Simulation summary

VNbO₄ (Pmn2₁, No. 31), +1.5% uniaxial strain along [010] by PBE => magnetic moment per atom 0.33 μB/atom
Ni₂PtFe (R-3m, No. 166) by PBE => magnetic moment per atom 1.07 μB/atom
defect chalcopyrite Ga₂MnS₄, spins alternating (001) planes by PBEsol => magnetic moment per atom 0.00 μB/atom
Ni₃SeO₆ (R3, No. 146), +1% biaxial strain in the (10-10) plane, other dimensions held by PBEsol (remark: not the ground state) => magnetic moment per atom 0.59 μB/atom
InMn₂LiTe₄ (I-42m, No. 121) by rSCAN => magnetic moment per atom 0.00 μB/atom
RhCoBO₄ (Pnma, No. 62) by PBE+U => magnetic moment per atom 0.00 μB/atom
SnFe₃Mg₈ (P6₃cm, No. 185) by PBE => magnetic moment per atom 0.00 μB/atom
Mn₃Ge (P6₃/mmc, No. 194), +3.6% biaxial strain in the (10-10) plane by PBE => magnetic moment per atom 1.33 μB/atom [observed: unstrained Mn3Ge (D0_22, I4/mmm): saturation moment per atom = 0.23 μB (298 K, composition Mn3.4Ge)]
TaCrO₄ (I4₁md, No. 109), +1% biaxial strain in the (001) plane by PBEsol => magnetic moment per atom 0.50 μB/atom
MnCdO₂ (P3m1, No. 156) by LDA => magnetic moment per atom 1.23 μB/atom
MnBaF₄ (Cmc2₁, No. 36), spins alternating (001) planes by PBE => magnetic moment per atom 0.00 μB/atom
RuNbBa₂O₆ (Fm-3m, No. 225) by r2SCAN => magnetic moment per atom 0.10 μB/atom
FePtPd2 (Fm-3m), at 8 GPa by PBE => magnetic moment per atom 0.97 μB/atom
MnTe (Cmc2₁, No. 36) by PBE => magnetic moment per atom 0.00 μB/atom
Li5Mn7O12 (C2) by PBE+U => magnetic moment per atom 1.25 μB/atom
Co₃LuP₂ (P6/mmm, No. 191), on the lattice of HfCo3P2 by PBE => magnetic moment per atom 0.00 μB/atom
Co₄VTa (F-43m, No. 216), on the lattice of TaNbCo4 by PBEsol (remark: doubtful) => magnetic moment per atom 0.27 μB/atom
MnLaPS (P4/nmm, No. 129), at 12 GPa by PW91 => magnetic moment per atom 0.42 μB/atom
MnCrGa2 (Fm-3m), +1.5% shear strain between [110] and [001] by LDA => magnetic moment per atom 1.04 μB/atom
W₂NiLi₂O₈ (P-1, No. 2), -1.5% biaxial strain in the (010) plane by PBEsol => magnetic moment per atom 0.15 μB/atom
Ni₂PCl (P3m1, No. 156) by PBEsol => magnetic moment per atom 0.11 μB/atom
NbTiO₄ (P-4m2, No. 115) by PBE => magnetic moment per atom 0.15 μB/atom
lacunar spinel AlV₄S₈ (F-43m, No. 216) by PBEsol => magnetic moment per atom 0.35 μB/atom
antiperovskite RhFe₃N by PBE => magnetic moment per atom 1.75 μB/atom [observed: net moment = 1.66 μB/atom (from the saturation magnetisation)]
NiZrGe (Pnma, No. 62) by PBE => magnetic moment per atom 0.00 μB/atom
GaFe₂P (P2₁, No. 4) by PBE => magnetic moment per atom 0.47 μB/atom
ordered GdGe₀.₅Si₀.₅ (Amm2, No. 38) by PBE => magnetic moment per atom 3.63 μB/atom
RhCo2 (C2/m), -3% uniaxial strain along [010] by LDA => magnetic moment per atom 1.00 μB/atom
Rh2Cu (I4/mcm), +1.5% biaxial strain in the (100) plane, other dimensions held by LDA => magnetic moment per atom 0.49 μB/atom
ZnCoCs₆Cl₁₀ (I-42m, No. 121), -2.4% uniaxial strain along [110], other dimensions held by PBEsol => magnetic moment per atom 0.17 μB/atom
KLaRu2O6 (P4/mmm), -2% biaxial strain in the (100) plane by PBEsol (remark: doubtful) => magnetic moment per atom 0.00 μB/atom
PdCo (P-6m2, No. 187) by WC => magnetic moment per atom 1.07 μB/atom [observed: PdCo (phase not stated): saturation moment per atom = 1.16 μB]